First-principles data

tetragonal Hf2Zr4Ni5Ru (#107); r²SCAN; formation energy: -0.41 eV per atom
tetragonal LuNi2Si2 (#139), +2% [100] uniaxial strain; PET-OMat-S (machine-learned potential); volume: 14.6 Å³ per atom
Y2AlSi2 (Immm), +1% biaxial strain in the (001) plane; r²SCAN; volume: 20.7 Å³ per atom [measured: unstrained Y2AlSi2 (Immm): volume = 20.17 Å³/atom (diffraction)]
trigonal Ti3C2N (#164); r²SCAN; density of states within about 0.2 eV of the Fermi level: 0.219 states/eV per atom; shear modulus (Hill average): 211.1 GPa; Young's modulus (Hill average): 503.9 GPa; elastic constant C11: 556.6 GPa; elastic constant C12: 138.7 GPa; elastic constant C13: 128.5 GPa
CrVO4-type thallic phosphate; GGA-PBEsol; shear modulus (Hill average): 34.34 GPa; Young's modulus (Hill average): 88.75 GPa; Poisson's ratio (Hill average): 0.292; longitudinal speed of sound in a polycrystal: 4.310 km/s; transverse speed of sound in a polycrystal: 2.336 km/s
monoclinic Cd2Sn3O8 (#12); HSE; mean electron effective mass: 0.26 electron masses
orthorhombic CaAu2 (#74); HSE; theoretical band gap: 0.00 eV
CaCo2Si2 (I4/mmm), -2.4% biaxial strain in the (001) plane; PBEsol+DMFT; largest lasting moment of a d shell in the paramagnet: 0.052 μB; largest instantaneous moment of a d shell: 1.337 μB; mass enhancement of the quasiparticles: 1.187
tetragonal K2NaTaO8 (#121); MACE-MPA-0+D3(BJ) (machine-learned potential) (remark: doubtful: it relaxed to a cell whose proportions differ from the given one's by over 8%); volume: 15.1 Å³ per atom
hexagonal V2CGe (#194); HSE; density of states within about 0.2 eV of the Fermi level: 0.408 states/eV per atom
monoclinic BeZn2Ge3As6 (#5); SevenNet-0 (machine-learned potential); formation energy: -0.18 eV per atom
orthorhombic Ti2NbNi (#65); HSEsol; volume: 14.9 Å³ per atom
half-Heusler TiIrSb, +2.4% [110] uniaxial strain; PET-OMAD-S+D3(BJ) (machine-learned potential); volume: 18.6 Å³ per atom
orthorhombic Ti3LiAl2 (#65); GGA-PBEsol; formation energy: -0.15 eV per atom
Na2MnSnS4 (I-4), on the lattice of Na2MnSnSe4; DFT-LDA; net magnetic moment: 0.00 μB per atom
Cd3Zn3S4Se2 (P3m1); r²SCAN (remark: without LO-TO splitting); highest zone-center phonon frequency: 332 cm⁻¹